With DFT-LDA, we obtain for the (001) surface of cuprostibite (Cu2Sb) (6.1 Å thick layer) a work function φ of 5.02 eV.
With GGA-PBEsol, we obtain for the (101) surface of SrNi2Ge2 (strontium nickel germanide) [I4/mmm, no. 139] (3.8 Å thick layer) a work function φ of 4.54 eV.
Calculations on the (11-20) surface of Zr-Ir-Au-Sn compound Zr2IrAuSn2 [R3m, no. 160] (11.3 Å thick layer) with GGA-PBEsol yield a work function φ of 4.29 eV.
With MS2, we obtain for the (0001) surface of hcp Ru [P63/mmc] (12.7 Å film) a work function φ of 5.06 eV. Experiment gives the (0001) surface of Ru (P63/mmc) a work function of 5.4 eV ((0001) face).
Calculations on the (11-20) surface of Hf-Zr compound HfZr [P-6m2, no. 187] (6.4 Å thick layer) with GGA-PBEsol yield a work function φ of 3.16 eV.
With DFT-LDA, we obtain for Cl_Te (6-fold site) in a sheet of GeIn2Te4 (6.25% Cl-doped) a work function φ of 5.06 eV.
With GGA-PBE, we obtain for Pb_Bi (site 2 of 2) in a sheet of Bi2InSbS2Te4 (substituted fraction x = 1/4) a work function φ of 5.36 eV.
With DFT-LDA, we obtain for a freestanding sheet of 3R-NbS2 (thickness 1 layer) a work function φ of 6.34 eV.
Calculations on a (10-10) film of Re3Co (about 9 Å thick) with GGA-PBE yield a work function φ of 4.68 eV.
With GGA-PBE, we obtain for the (001) surface of B20 RuGe [P213] (4.8 Å film) (remark: doubtful: the cells may differ in a second way, such as a distortion that only some of them made, so their differences needn't come from the stated change) a work function φ of 4.79 eV.
Calculations on a freestanding sheet of TaS2 (tantalum sulfide) [R-3m, no. 166] (thickness 1 layer) with DFT-LDA yield a work function φ of 5.31 eV. As measured, TaS2 (P63/mmc) has a work function of 5.6 eV.
Calculations on the (001) surface of BaSnGe2 (barium tin germanide) [Cmcm, no. 63] (10.4 Å thick layer) with r²SCAN yield a work function φ of 3.64 eV.
Calculations on the (010) surface of PdCuSn2 [Pnnm] (3.5 Å film) with GGA-PBE yield a work function φ of 4.30 eV.
Calculations on the (11-20) surface of SrMn2As2 (strontium manganese arsenide) [P-3m1, no. 164] (4.0 Å thick layer) with GGA-PBEsol (remark: not the ground state) yield a work function φ of 3.48 eV.
Calculations on a rhombohedral perovskite LaCuO3(11-20) slab (5.5 Å thick layer) with DFT-LDA (remark: doubtful) yield a work function φ of 6.55 eV.
Calculations on the (110) surface of MnS (manganese sulfide) [Fm-3m, no. 225] (10.1 Å thick layer) with DFT-LDA yield a work function φ of 4.61 eV.
Calculations on a rhombohedral Bi(10-11) slab (18.9 Å thick layer) with BLYP yield a work function φ of 4.07 eV. Experiment gives Bi (R-3m) a work function of 4.22 eV (photoelectric).
Calculations on Bi_Ti in a sheet of TiSe2 (titanium selenide) (14.3% Bi-doped) with r2SCAN+rVV10 yield a work function φ of 5.82 eV.
With r²SCAN, we obtain for the (11-20) surface of Co2AsI [P-6m2] (9.0 Å film) a work function φ of 4.65 eV.
Calculations on a Ge(0001) slab [P6_3/mmc, no. 194] (12.4 Å thick layer) with revPBE yield a work function φ of 3.93 eV. When Ge (Fd-3m) is measured, the work function is 4.56 eV.
With r²SCAN, we obtain for the (110) surface of Li-Bi compound LiBi [P4/mmm, no. 123] (4.7 Å thick layer) a work function φ of 3.35 eV.
Calculations on a sheet of VCl3 [R-3] (1 layer) with DFT-LDA yield a work function φ of 5.75 eV.
Calculations on the (100) surface of CuInF4 (copper indium fluoride) [C2/m, no. 12] (13.7 Å thick layer) with GGA-PBEsol yield a work function φ of 5.31 eV.
Calculations on a freestanding sheet of FeS (iron sulfide) [P4/nmm, no. 129] (thickness 1 layer) with PBE+D3(BJ) yield a work function φ of 4.79 eV.
With GGA-PBE, we obtain for the (10-10) surface of NbTa2O6 (niobium tantalum oxide) [P-3m1, no. 164] (9.4 Å thick layer) a work function φ of 4.22 eV.
Calculations on the (11-20) surface of Al-Zr compound AlZr [P-6m2, no. 187] (7.7 Å thick layer) with vdW-DF yield a work function φ of 2.84 eV.
With GGA-PBEsol, we obtain for the (001) surface of Ni [Fm-3m] (7.0 Å film) a work function φ of 4.82 eV. When it is measured, the work function is 5.22 eV ((001) face).
Calculations on a L12 TiCo3(111) slab [Pm-3m, no. 221] (8.2 Å thick layer) with GGA-PBE (remark: doubtful) yield a work function φ of 4.43 eV.
Calculations on a freestanding sheet of HfSeTe [Cm, no. 8] (2 monolayers) with DFT-LDA (remark: doubtful) yield a work function φ of 5.09 eV.
With r²SCAN, we obtain for Sc_Ti in a sheet of Ti3SnS8 (titanium tin sulfide) (substituted fraction x = 1/9) a work function φ of 6.67 eV.
With GGA-PBE, we obtain for the (010) surface of TiIrSi2 (titanium iridium silicide) [P2_1/m, no. 11] (8.0 Å thick layer) a work function φ of 4.77 eV.
Calculations on the (100) surface of VMnC [I-4m2] (3.9 Å film) with GGA-PBEsol (remark: doubtful) yield a work function φ of 4.55 eV.